When SnSi2O6 (space group C222) is calculated with MACE-MPA-0 (machine-learned potential), the mean atomic volume is 16.5 Å3/atom. When Se (elemental selenium) (space group C2/c, No. 15) (at 2 GPa) is calculated with rev-vdW-DF2, the mean atomic volume is 26.0 Å3/atom. Experiment gives Se (P21/c) at ambient pressure a volume of 29.25 Å³/atom (150 K, diffraction).